Stillinger-Weber (force field) predicts that ordered Cd₀.₅Zn₀.₅S₀.₅Se₀.₅ in No. 25 (under biaxial strain of +0.8% in the (001) plane) has a volume of 24 Å³ per atom.
LDA predicts that ordered Sc₀.₅Al₀.₅N in No. 156 has a volume of 12 Å³ per atom.
PBE gives Cu₂NF in No. 115 a volume of 12 Å³ per atom.
r²SCAN predicts that ordered Na₀.₅Li₀.₅Te₀.₂₅Se₀.₇₅ in No. 156 (under 1 GPa pressure) has a volume of 23 Å³ per atom.
PBE predicts that Dy2Fe12Al5 in R3m has a volume of 14 Å³ per atom.
LDA predicts that fcc cobalt has a volume of 10 Å³ per atom. When it is measured, the volume is 11.13 Å³/atom (diffraction).
LDA gives MoHfP2 in P-3m1 a volume of 15 Å³ per atom.
LAK predicts that GaAl3AsSb3 in Cm has a volume of 29 Å³ per atom.
SevenNet-0 (machine-learned potential) predicts that GaPN₂O in No. 8 (under biaxial strain of +1.5% in the (001) plane) has a volume of 13 Å³ per atom.
PBE predicts that KNa₂SbBr₆ in No. 83 has a volume of 38 Å³ per atom.
PET-MAD-S 1.6 (machine-learned potential) predicts that In3Al5Sb8 in P3m1 has a volume of 31 Å³ per atom.
optB88-vdW predicts that ordered ZrNCl₀.₅Br₀.₅ in No. 25 has a volume of 21 Å³ per atom.
SevenNet-l3i5 (machine-learned potential) predicts that MnTe in P63/mmc has a volume of 17 Å³ per atom. Experiment gives MnTe (Fm-3m) a volume of 26.73 Å³/atom (diffraction).
PET-MAD-S 1.6 (machine-learned potential) predicts that the gallium yttrium nitride GaY₅N₆ in No. 8 has a volume of 16 Å³ per atom.
PBE+D3(BJ) predicts that MgCaCl2Br2 in Cm has a volume of 27 Å³ per atom.
PBEsol predicts that enargite-type copper thiophosphate has a volume of 17 Å³ per atom. In the lab, Cu3PS4 (Pmn21) shows a volume of 17.52 Å³/atom (diffraction).